## AgSe in I4/m, tetragonal, uniaxial strain ∥ [001]: -2.4%
TASK results
density of states within about 0.2 eV of the Fermi level: 0.310 states/eV per atom

## NiCuAl4 in P3m1, trigonal
r2SCAN results
density of states within about 0.2 eV of the Fermi level: 0.313 states/eV per atom

## WMo2Si2C5 in P3m1, trigonal
r2SCAN results
density of states within about 0.2 eV of the Fermi level: 0.491 states/eV per atom

## HfTiSSe2Te in Pm, +2.25% shear strain between [001] and [010]
r2SCAN+D3(BJ) results
remark: doubtful: the cells may differ in a second way, such as a distortion that only some of them made, so their differences needn't come from the stated change
density of states within about 0.2 eV of the Fermi level: 0.086 states/eV per atom
energy relative to the unstrained cell: 0.918 meV/atom

## SnTiSe4 in C2/m, monoclinic
LDA results
density of states within about 0.2 eV of the Fermi level: 0.367 states/eV per atom

## LaCuGe in P-6m2, hexagonal, fixed UCuGe cell
optPBE-vdW results
density of states within about 0.2 eV of the Fermi level: 0.542 states/eV per atom
mean Fermi velocity: 3.148 10⁵ m/s

## Au7Co in Fm-3m, on the lattice of Ir7Co
BLYP results
density of states within about 0.2 eV of the Fermi level: 0.835 states/eV per atom
spin polarisation near the Fermi level: -64.44 %
largest spin moment on one atom: 1.179 μB

## nickel oxide (NiO) in I4/m, tetragonal, fixed SnO cell
rev-vdW-DF2 results
density of states within about 0.2 eV of the Fermi level: 1.254 states/eV per atom
spin polarisation near the Fermi level: -35.28 %
largest spin moment on one atom: 1.165 μB
experiment: NiO (Fm-3m): ordered moment 1.94 μB (for Ni, at 2 K, by neutron diffraction, on a powder)